Compound & Symmetry & System & Functional & Remark & Result & measured \\
\hline
orthorhombic PtSi & Pnma & Au substituting for Pt, 1 in 16 & DFT-PBEsol & - & density of states within about 0.4 eV of the Fermi energy 0.255 states/eV per atom & - \\
BaSrCd₄P₄ & C2/m, #12 & - & DFT-PBEsol & - & volume 23.9 Å^3/atom & - \\
Ge$_5$Si$_2$C$_5$ & Pm, monoclinic & neutral C-on-Si antisite defect ($\mathrm{C_{Si}}$) (3-fold site), 24-atom simulation cell & GFN1-xTB (tight binding) & - & density of states within about 0.4 eV of the Fermi energy 0.130 states/eV per atom & - \\
A15 V3Si & Pm-3n & Hf substituting for V, 1 in 24 & DFT-r2SCAN & - & density of states within about 0.4 eV of the Fermi energy 1.153 states/eV per atom & - \\
boron nitride & - & (10$\bar{1}$0)-cut slab, around 9 angstroms thick, outermost boron swapped out for indium & DFT-PBEsol & - & conduction band minimum below the vacuum level 4.40 eV & - \\
SnNi$_3$(0001) surface & P6$_3$/mmc, hexagonal & t$_{film}$ = 6.4 Å & DFT-PBEsol & doubtful: it includes the strain energy of another functional's geometry & specific surface energy 1.73 J/m^2 & - \\
B$_4$P$_3$N & P6$_3$mc, hexagonal & - & SevenNet-l3i5 (machine-learned potential) & - & heat of formation -0.29 eV per atom & - \\
Zn$_2$STe(11$\bar{2}$0) surface & R3m, rhombohedral & t$_{film}$ = 4.1 Å & HSE06@PBE & - & computed smallest valence-to-conduction band gap at the same k-point 3.524 eV & - \\
WSSe & R3m, rhombohedral & - & SevenNet-l3i5+D3(BJ) (machine-learned potential) & - & heat of formation -0.77 eV per atom & - \\
Zn$_2$CdMgO$_4$ & R3m, rhombohedral & - & PBE+D3 & - & heat of formation -1.63 eV per atom & - \\
MnCrB$_8$(1 0 0) surface & C2/m, monoclinic & t$_{film}$ = 8.1 Å & DFT-PBEsol & doubtful: it includes the strain energy of another functional's geometry & specific surface energy 4.18 J/m^2 & - \\
GaInS$_3$ & Cm, monoclinic & - & DFT-r2SCAN & - & computed largest spacing between adjacent energy levels near the Fermi level 1.316 eV; computed electronic gap between occupied and empty levels 1.316 eV & GaInS3 (P61): band gap 2.73 eV (imaging spectroscopic ellipsometry) \\
WMoSSe3 & P3m1 & neutral S-on-Mo antisite, 24-atom cell, from the pure elements & DFT (LDA) & doubtful: it includes the strain energy of another functional's geometry & E$_{form}$ 5.59 eV & - \\
Sr2OsH6 & Fm-3m & - & DFT-PBEsol & - & heat of formation -0.64 eV per atom & - \\
PdAgLiH$_2$ & Cmcm, orthorhombic & - & WC & - & density of states within about 0.4 eV of the Fermi energy 0.124 states/eV per atom & - \\
NiPtV(1 0 0) surface & Imm2, orthorhombic & t$_{film}$ = 5.3 Å & DFT-PBEsol & - & specific surface energy 2.77 J/m^2 & - \\
Pt$_3$TaS$_2$Se$_6$ & Pm, monoclinic & neutral Pt vacancy defect ($\mathrm{Vac_{Pt}}$) (next to 2 S, 4 Se and 2 Ta), 36-atom simulation cell & optB88-vdW & - & density of states within about 0.4 eV of the Fermi energy 0.266 states/eV per atom & - \\
Al2TeSe & - & sheet & DFT-r2SCAN & doubtful & conduction band minimum below the vacuum level 3.58 eV & - \\
zirconium carbosulfide MAX phase(11$\bar{2}$0) surface & - & t$_{film}$ = 8.6 Å & r2SCAN+rVV10 & doubtful: it includes the strain energy of another functional's geometry & specific surface energy 2.59 J/m^2 & - \\
galena (lead sulfide) & - & (1 1 0) slab, t$_{film}$ = 10.4 Å & DFT-PBEsol & - & workfunction 4.27 eV & PbS (Fm-3m): work function 4.8 eV \\
GaS & R-3m & In substituting for Ga, 1 in 14 & DFT (LDA) & doubtful: it includes the strain energy of another functional's geometry & substitution energy E$_{sub}$ 0.36 eV & - \\
Zn$_2$SSe(0 1 0) surface & Pmc2$_1$, orthorhombic & t$_{film}$ = 20.5 Å & PET-MAD-S 1.6 (machine-learned potential) & - & specific surface energy 0.42 J/m^2 & - \\
Al$_2$In$_4$As$_3$Sb$_3$ & P1, triclinic & neutral Sb vacancy defect ($\mathrm{Vac_{Sb}}$) (next to 4 In), 24-atom cell, μ$_i$ = μ$_i$(pure element) & DFT-PBE & - & E$_{form}$ 1.60 eV & - \\
Al4As3P & P-43m & Pb substituting for Al, 1 in 16 & DFT-PBE & - & substitution energy E$_{sub}$ 2.16 eV & - \\
ScInN2 & R-3m & neutral Sc-on-In antisite, 28-atom cell, from the pure elements & DFT-PBEsol & - & E$_{form}$ -4.39 eV & - \\
NaCl-type tin selenide(0 0 1) surface & - & t$_{film}$ = 6.0 Å & RPBE & - & computed smallest valence-to-conduction band gap at the same k-point 1.040 eV & bulk SnSe (orthorhombic layered Pmcn, Pnma): smallest direct gap 1.05 eV (300 K, polarised white-light reflection/transmission) \\
PbZnS2 & Cm & - & HSE06@PBE & - & computed band gap 1.59 eV & - \\
BiSn$_3$Ni$_3$(0 1 0) surface & Cm, monoclinic & t$_{film}$ = 10.2 Å & DFT-PBEsol & - & specific surface energy 1.09 J/m^2 & - \\
GaInSeTe & R3m, rhombohedral & ultrathin sheet, 1-layer-thick film & LDA (VWN) & - & computed smallest valence-to-conduction band gap at the same k-point 1.628 eV & - \\
Si5C & I-4m2 & B substituting for C, 1 in 5 & DFT-r2SCAN & - & a-axis lattice constant 3.575 Å; c-axis length 15.60 Å; ⟨d$_{NN}$⟩ (dopant site, 4-fold coordination) 2.123 Å; volume change per atom 0.937 % & - \\
ScHfCo2 & Fm-3m & (110) surface, 8.9 Å film & DFT-PBE & - & workfunction 3.98 eV & - \\
wurtzite aluminum nitride & - & - & HSE06@PBE & - & computed smallest valence-to-conduction band gap at the same k-point 5.535 eV & band gap 6.3 eV (hexagonal) \\